1. NiI2 (space group No. 166), at 3 GPa: DFT (LDA) net spin moment 0.41 Bohr magnetons per atom
2. GdGa2Al (space group R-3m): PBE+U lattice parameter a 6.286 Å, lattice parameter c 20.92 Å
3. HfSi2N4 (space group No. 74): PET-MAD-S 1.6+D3(BJ) (machine-learned potential) heat of formation -1.17 eV atom⁻¹
4. TiZr5N6 (space group No. 12), +4.5% uniaxial strain along [001], other dimensions held: DFT (PBEsol) D(E) averaged from about 0.4 eV below to about 0.4 eV above EF 0.374 states/eV per atom, strain energy 30.42 meV atom⁻¹, stress along the uniaxial loading direction (positive for tension) 18.34 GPa
5. NbMnSr2O6 (space group No. 139): PBE+U net spin moment 0.00 Bohr magnetons per atom
6. PtPdSe2S2, two-dimensional crystal: optB88-vdW calculated minimum direct band gap 1.254 eV
7. rutile-type MgF2: PBE+D3(BJ) mass density 3.093 g cm⁻³, lattice parameter a 4.660 Å, lattice parameter c 3.081 Å [observed: density = 3.177 g/cm³ (tetragonal, single crystal, 298 K), a = 4.62, c = 3.05 Å (rutile)]
8. Ti5Ge3 (space group P63/mcm): DFT (PBEsol) atomic volume 15.7 Å^3/atom [observed: volume = 16.06 Å³/atom (diffraction)]
9. Mg2CdZn2O5 (space group R3m), +2% uniaxial strain along [11-20], other dimensions held: DFT (LDA) calculated band gap 0.63 eV
10. cubic AlPt3, +3% uniaxial strain along [110]: DFT (PBEsol) mass density 17.35 g cm⁻³, average nearest-neighbor distance 2.725 Å, min. Al–1NN distance 2.725 Å, largest Al–ligand distance in the first coordination shell 2.818 Å, avg. transverse strain εT -0.923 % [observed: unstrained AlPt3 (phase not stated): density = 17.453 g/cm³ (X-ray)]
11. BiRu3Hf3As2 (space group No. 143), +3% biaxial strain in the (0001) plane: DFT (PBE) D(E) averaged from about 0.2 eV below to about 0.2 eV above EF 0.639 states/eV per atom
12. HfZrN2 (space group P-6m2), -3% uniaxial strain along [0001]: DFT (PBE) D(E) averaged from about 0.4 eV below to about 0.4 eV above EF 0.226 states/eV per atom
13. Sc7AlN8 (space group Cmmm): PW91 calculated band gap 0.00 eV
14. PdPt3Si4 (space group No. 6), -0.75% uniaxial strain along [100]: DFT (PBE) D(E) averaged from about 0.2 eV below to about 0.2 eV above EF 0.231 states/eV per atom
15. ordered Cd0.2Zn0.8S0.8Te0.1Se0.1 (space group No. 6), -1.5% uniaxial strain along [100]: DFT (PBEsol) lattice parameter a 6.673 Å, cell length b 3.949 Å, lattice parameter c 16.33 Å, mass density 4.719 g cm⁻³, average nearest-neighbor distance 2.353 Å, min. S–1NN distance 2.294 Å
16. ZnO (space group P42/mnm): DFT (r2SCAN) lattice parameter a 5.513 Å, lattice parameter c 3.249 Å, mass density 5.474 g cm⁻³, average nearest-neighbor distance 1.939 Å [observed: ZnO (zincite, P63mc): density = 5.68 g/cm³ (specific gravity)]